[PET-OMAD-S+D3(BJ) (machine-learned potential)] Hg7Se5Te2 in R3m, rhombohedral, +0.75% biaxial strain in the (0001) plane: mean atomic volume = 30 A^3/atom
[DFT-PBEsol] Zn2Rh4HfMg in P4/mmm, tetragonal, P4/mmm order with 67% unlike pairs: DOS near E_F (about ±0.4 eV) = 0.388 states/eV per atom, total energy with respect to the P4/mmm configuration with 100% unlike-atom pairs = -0.695 meV per atom
[DFT-r2SCAN] hafnium oxysulfide in P2_13, cubic, -3% uniaxial strain along [001]: volumetric mass density = 8.300 g/cm^3, average nearest-neighbor distance = 2.231 Å, distance from hafnium to the closest atom in its first coordination shell = 2.061 Å, maximum first-shell Hf–neighbour separation r_max = 2.081 Å, average transverse strain = 0.976 %
[rSCAN] Ti2ZrPb3O9 in P4/mmm, tetragonal: electron effective mass m* = 0.79 m_0
[DFT-r2SCAN] Zr2TaMn3 in P4/mmm, -0.8% uniaxial strain along [001]: calculated E_gap = 0.0 eV
[WC] Sc4ZrZn5 in P4/mmm: DOS near E_F (about ±0.2 eV) = 0.942 states/eV per atom
[DFT-r2SCAN] O3-sodium nickel dioxide in R-3m, rhombohedral: net magnetization = 0.2 μB/atom
[vdW-DF] AgTiHf in P4/nmm, tetragonal (remark: doubtful: it includes the strain energy of another functional's geometry): formation energy = 0.0 eV/atom
[SevenNet-l3i5 (machine-learned potential)] Mn5Co6Al in Cmmm: G_H = 62.63 GPa, aggregate Young's modulus Y (VRH) = 145.7 GPa, Hill-averaged Poisson ratio = 0.163, polycrystalline longitudinal sound velocity = 4.477 km/s, speed of sound (shear waves, polycrystal) = 2.842 km/s, θ_D from the mean sound velocity = 409.9 K
[DFT-PBEsol] BaCo3Ni2 in P6/mmm: speed of sound (shear waves, polycrystal) = 2.012 km/s, θ_D from the mean sound velocity = 276.9 K
[mBEEF] Hg2MgSSe2 in Cmc2_1, orthorhombic: mean atomic volume = 27 A^3/atom
[DFT (LDA)] Zr6Sc2SO in Fm-3m, cubic: DOS near E_F (about ±0.2 eV) = 0.753 states/eV per atom
[TASK] GaYN2 in P-3m1, trigonal: threshold energy for strong absorption (10 per micrometer) = 2.571 eV, reflectivity at 589 nm = 24.97 %, refractive index n (λ = 589 nm) = 2.976, extinction coefficient κ (λ = 589 nm) = 0.235, refractive index n (λ = 193 nm) = 2.520, extinction coefficient κ (λ = 193 nm) = 1.406
[DFT-PBEsol] HfNi4Cd in F-43m (remark: without LO-TO splitting): highest-frequency Γ mode without LO–TO splitting = 364 cm-1
[rVV10] C5H16N2O10P2 in P-1, triclinic, at 1 GPa: mean atomic volume = 8 A^3/atom [lab value: C5H16N2O10P2 (P-1) at ambient pressure: volume 8.76 Å³/atom (193 K, diffraction)]
[DFT-r2SCAN] ZnCu2Si2 in C2/m, monoclinic: mean atomic volume = 15 A^3/atom
[DFT-PBEsol] Cu3Cr in I4/mmm, tetragonal, on the lattice of CrAu3: net magnetization = 0.0 μB/atom
[DFT-PBEsol] MgAg2TeSe4 in Imma, Imma order with 62% unlike pairs: mean atomic volume = 22 A^3/atom
[PET-OMAD-S (machine-learned potential)] Bi2SnZn in I-42d, tetragonal (remark: without LO-TO splitting): highest-frequency Γ mode without LO–TO splitting = 174 cm-1
[GW (G0W0@r2SCAN)] Hf2La2SiO9 in C2/m, monoclinic: calculated E_gap = 6.7 eV
[CHGNet 0.3.0 (machine-learned potential)] Ruddlesden–Popper Sr3V2O7 in I4/mmm, +3.6% uniaxial strain along [100]: strain energy E_s = 4.467 meV per atom, axial stress under uniaxial loading (tensile positive) = 3.146 GPa
[DFT-PBEsol] Nb2GaC MAX phase in P63/mmc: volumetric mass density = 7.844 g/cm^3, average nearest-neighbor distance = 2.329 Å, lattice parameter a = 3.117 Å, lattice parameter c = 13.47 Å, average of the 12 shortest interatomic distances from the Ga site = 2.962 Å [lab value: density 7.73 g/cm³, a = 3.13, c = 13.56 Å]
[DFT (LDA)] Pt6RhMn in I4/mmm, tetragonal: net magnetization = 0.0 μB/atom
[DFT-r2SCAN] C6H22Br4N2Sn in P-1, triclinic, at 4 GPa: calculated E_gap = 4.6 eV